Calculated properties

Measurements on BN (hexagonal (layered), P63/mmc) find a smallest direct gap of 6.42 eV (film, 300 K, photocurrent excitation spectroscopy). Calculations on BN [F-43m] with DD-r2SCANH yield a calculated smallest direct gap of 11.44 eV. With HSE06, we obtain for CdHgMg2Te6Zn2 [P2] a calculated smallest direct gap of 1.277 eV. With r2SCAN, we obtain for LaO4V [I41/a] (at 1.5 GPa) a calculated smallest direct gap of 3.616 eV. With HSE06, we obtain for Al3N7Sc4 [R3m] a calculated smallest direct gap of 2.552 eV and a hole mass (harmonic mean over directions) of 0.448 m_e. With TPSSh, we obtain for CdK2Te2 [Ibam] a calculated smallest direct gap of 2.665 eV. Calculations on GeLu2MgO6 [R3] (-1.2% biaxial strain in the (0001) plane) with revPBE0 yield a calculated smallest direct gap of 7.154 eV. Calculations on K2S3SeSiSr [P1] with HSE06 yield a calculated smallest direct gap of 4.207 eV and a hole mass (harmonic mean over directions) of 1.453 m_e. Calculations on GaB3N4 [Pm] (on the lattice of ScB3N4) with GFN1-xTB (tight binding) yield a calculated smallest direct gap of 1.284 eV. Calculations on ordered PtI0.5Br1.5 [P1] (-3% biaxial strain in the (001) plane, other dimensions held) with DD-RSH-CAM yield a calculated smallest direct gap of 2.863 eV. With LMBJ, we obtain for CO2 [R-3c] (at 2 GPa) a calculated smallest direct gap of 9.766 eV. With M06-2X, we obtain for AsIn4P2Sb [P3m1] a calculated smallest direct gap of 2.253 eV. With HSE06, we obtain for Pb2Zn2SSe3 [R3m] a calculated smallest direct gap of 1.733 eV. Calculations on BaBi2Li4 [R-3m] with r2SCAN yield a calculated smallest direct gap of 1.165 eV. With GW (G₀W₀@r2SCAN), we obtain for ordered Hg0.5Zn0.5Te [P-4m2] (-1.5% biaxial strain in the (001) plane) a calculated smallest direct gap of 0.803 eV. Calculations on BaSrMgMoO6 [F-43m] (at 15 GPa) with HSE06 yield a calculated smallest direct gap of 3.629 eV. Calculations on Cd5S5SnTe [P3m1] (on the lattice of Pb5SnS5Te) with HSE06 yield a calculated smallest direct gap of 1.609 eV.